Calculated properties

Formula	Symmetry	Theory	Volume per atom [Å³/atom]	measured
VCl₄	P-1, #2	r²SCAN+U+rVV10	28	-
RbNaCeS₃	P2₁/m, #11	r²SCAN+rVV10	27	-
Sc₃Co₈Sn	P3m1, #156	r²SCAN	14	-
LaMgInTe₃	Cmcm, #63	r²SCAN+rVV10	35	-
Sr2PuO5	C2/c	r²SCAN	16	-
Cs₃Rb(TeO₃)₂	P-3m1, #164	r²SCAN+rVV10	25	-
C₁₆H₂₆N₂O₇	P1, #1	r²SCAN+rVV10	8	-
BaMgGa₂	Pnma, #62	r²SCAN	27	-
Rb₂PtC₂	P-3m1, #164	r²SCAN	26	volume = 26.08 Å³/atom (diffraction)
CaScSe₂	R-3m, #166	r²SCAN	23	-
Mo₄Al₃	I4/mmm, #139	r²SCAN	15	-
Y₆Ir₅Pd	Immm, #71	r²SCAN	20	-
C₂₆H₃₄N₂O₄	P1, #1	r²SCAN+rVV10	9	-
TiC2N6H12F6	C2/m	r²SCAN+rVV10	9	-
RbHg₂Br₄	P1, #1	r²SCAN+rVV10	35	-
CsMg₃ZnAs₃	Pmm2, #25	r²SCAN+rVV10	26	-
Ag5Sn2	C2/c	r²SCAN	19	-
CoBO₃	R-3c, #167	r²SCAN+U	8	-
Ti6FeRu	I4/mmm	r²SCAN	15	-
SbSCl₉	R-3m, #166	r²SCAN+rVV10	26	-
ScZr₂Ti	Pmmn, #59	r²SCAN	22	-
V₃W₃Mo	P-1, #2	r²SCAN	15	-
Rb₃Li₂CuF₉	P-3m1, #164	r²SCAN	14	-
BaCrAsO₆	P312, #149	r²SCAN+U	14	-
BaAcGa₃O₇	Cmm2, #35	r²SCAN	15	-
ZrIn₂Al	I-4m2, #119	r²SCAN	21	-
HgN₂F₂	C2/m, #12	r²SCAN+rVV10	17	-
Rb₄InNp₃S₈	R-3m, #166	r²SCAN+rVV10	28	-
Cs₂AuBrF₈	Immm, #71	r²SCAN	19	-
LuNiPb	P-62m	r²SCAN	20	-
HfFeAl	Amm2	r²SCAN	16	-
Na₃Sc₂USe₆	C2/m, #12	r²SCAN	24	-